{"compound": "half-Heusler YPdSb", "space_group": "F-43m, no. 216", "method": "HSE06", "calculated smallest direct band-gap energy E_g,dir [eV]": 1.32, "calculated band gap with SOC [eV]": 0.33}
{"compound": "Mg2Rh3In", "space_group": "Cmmm, no. 65", "method": "r2SCAN", "bulk elastic modulus [GPa]": 144}
{"compound": "BaZr2O5", "space_group": "Pnma, no. 62", "method": "HSE06", "n-type Fermi surface complexity factor N_v*K* from HSE06": 2.1, "smallest principal electron effective mass (HSE06) [mₑ]": 1.35, "maximum eigenvalue of the electron effective mass tensor at the HSE06 level [mₑ]": 6.18, "minimum vertical separation between the two lowest conduction bands near the CBM (HSE06) [eV]": 0.00, "assured HSE06 conduction-band complexity factor": 2.1, "assured HSE06 electron DOS effective mass [mₑ]": 3.89}
{"compound": "polar orthorhombic ZrO2", "method": "DD-r2SCANH with spin-orbit coupling", "calculated bandgap energy [eV]": 6.2, "lab value": "ZrO2 (P21/c): band gap = 5.5 eV"}
{"compound": "Ni3In2S2", "space_group": "R-3m", "system": "(0001) surface, no spin", "method": "r2SCAN", "WF [eV]": 4.8}
{"compound": "Ba4O3", "space_group": "R-3m", "system": "(0001) surface", "method": "r2SCAN", "WF [eV]": 3.5}
{"compound": "rhombohedral BiFeO3", "method": "HSE06", "calculated smallest direct band-gap energy E_g,dir [eV]": 3.43}
{"compound": "ordered Mg0.25Zn0.75S", "space_group": "P-43m, no. 215", "method": "DD-r2SCANH with spin-orbit coupling", "calculated bandgap energy [eV]": 4.2, "lab value": "Mg0.25Zn0.75S (alloy, P63mc): band gap = 3.95 eV (film, 300 K, optical transmission)"}
{"compound": "GaTa4Te4Se4", "space_group": "F-43m", "method": "r2SCAN", "average volume per atom [Å^3/atom]": 25, "lab value": "volume = 24.51 Å³/atom (295 K, diffraction)"}
{"compound": "Ba5Bi5O13", "space_group": "C2", "method": "r2SCAN+rVV10", "density [g/cc]": 7.88, "energy above the convex hull of competing phases [meV per atom]": 56, "atomisation energy per atom [eV per atom]": 4.73}
{"compound": "ZnMnSn2O6(0001) slab", "space_group": "R3, no. 146", "method": "r2SCAN", "γ_surf [J/m²]": 0.6}
{"compound": "ordered Zr0.25Ti0.75N", "space_group": "Cmmm, no. 65", "system": "compare: mixture", "method": "BEEF-vdW against the same mixture relaxed again", "formation energy from competing phases (BEEF-vdW) [meV per atom]": 45}
{"compound": "Mo2SbS2(10-1) slab", "space_group": "P21/m, no. 11", "method": "r2SCAN", "remark": "on (10−1), nearest to Mo and Sb", "energy barrier for H2O dissociation from the molecularly adsorbed state (r²SCAN) [eV]": 1.54, "r²SCAN barrier height E_b for dissociative chemisorption of gaseous H2O [eV]": 0.86, "final-state energy for H2O dissociation onto adjacent sites (r2SCAN) [eV]": 0.28, "r2SCAN saddle-point energy for H2O dissociation [eV]": 0.864}
{"compound": "Li3Ni4Ga2", "space_group": "P-3m1, no. 164", "method": "r2SCAN", "E_form [eV per atom]": -0.2}
{"compound": "Nb3Mo", "space_group": "Fm-3m", "method": "r2SCAN", "density [g/cc]": 9.00, "energy above the convex hull of competing phases [meV per atom]": 21, "atomisation energy per atom [eV per atom]": 6.29, "total density of states (TDOS) at E_F [per eV per atom]": 1.08}
{"compound": "Li4Fe3GaO8", "space_group": "P-4m2", "method": "r2SCAN+U+rVV10", "average volume per atom [Å^3/atom]": 9}
{"compound": "MgAl2Te2S2", "space_group": "R-3m, no. 166", "method": "HSE06+D3", "calculated smallest direct band-gap energy E_g,dir [eV]": 3.64, "calculated band gap with SOC [eV]": 2.70, "density [g/cc]": 3.82, "energy above the convex hull of competing phases [meV per atom]": 24}
{"compound": "CuAsTe", "space_group": "Pnma, no. 62", "method": "r2SCAN+rVV10", "elongation of the equilibrium crystal habit": 1.02, "equilibrium morphology flatness": 1.03, "Wulff-averaged surface energy [J/m²]": 0.533, "E_form (5 nm NP) [eV per atom]": 0.055, "degree of sphericity of the equilibrium crystal habit": 0.94}
{"compound": "NbRu6Al5", "space_group": "Immm", "method": "r2SCAN", "density [g/cc]": 8.43, "energy above the convex hull of competing phases [meV per atom]": -9, "atomisation energy per atom [eV per atom]": 5.91, "total density of states (TDOS) at E_F [per eV per atom]": 0.65}
{"compound": "Ca2Pd9Ge3", "space_group": "C2/c", "system": "(10-1) surface", "method": "r2SCAN", "remark": "on (10−1), with the saddle 0.64 eV below the gas", "r²SCAN barrier height E_b for dissociative chemisorption of gaseous H2S [eV]": 0.00}
{"compound": "Ga15SbTe8Se32", "space_group": "I-4", "method": "r2SCAN", "density [g/cc]": 5.13, "energy above the convex hull of competing phases [meV per atom]": 21, "atomisation energy per atom [eV per atom]": 3.05}
{"compound": "Sc2GeO5", "space_group": "C2/c", "method": "HSE06", "calculated bandgap energy [eV]": 6.2}
{"compound": "Zr8Nb7PdC16", "space_group": "P-1, no. 2", "method": "r2SCAN", "net magnetization [μB/atom]": 0.0}
{"compound": "Mg15In8SnP8N32", "space_group": "P1", "method": "r2SCANh", "calculated bandgap energy [eV]": 1.7}
{"compound": "HgCdOSe", "space_group": "Pca21", "method": "r2SCAN", "G-modulus [GPa]": 14, "Young's modulus (Y) [GPa]": 39}
{"compound": "Sc3PdAl3Ge2", "space_group": "P-62m", "method": "r2SCAN+rVV10", "density [g/cc]": 4.97, "energy above the convex hull of competing phases [meV per atom]": -39, "atomisation energy per atom [eV per atom]": 4.90, "total density of states (TDOS) at E_F [per eV per atom]": 0.42}
{"compound": "GeBrF", "space_group": "Pnma, no. 62", "method": "r2SCAN+rVV10", "average volume per atom [Å^3/atom]": 24}
{"compound": "LaY7Cr8Te8O48", "space_group": "P-1, no. 2", "method": "r2SCAN+U", "E_form [eV per atom]": -2.4}
{"compound": "K2Bi8Se13", "space_group": "C2/m, no. 12", "method": "r2SCAN+rVV10", "net magnetization [μB/atom]": 0.0}
{"compound": "Pt3Cu2", "space_group": "I4/mmm, no. 139", "system": "spin-unpolarized", "method": "r2SCAN", "calculated bandgap energy [eV]": 0.0}
{"compound": "monoclinic GeAs", "space_group": "C2/m, no. 12", "system": "scheme: MBD-FI, parts: layers", "method": "HSE06+MBD-FI (on r2SCAN+D4's structures)", "HSE06+MBD-FI exfoliation energy [meV/Å²]": 17.6}
{"compound": "Cs7NaPd4I24", "space_group": "Cm, no. 8", "method": "HSEsol", "density [g/cc]": 5.09, "energy above the convex hull of competing phases [meV per atom]": 16}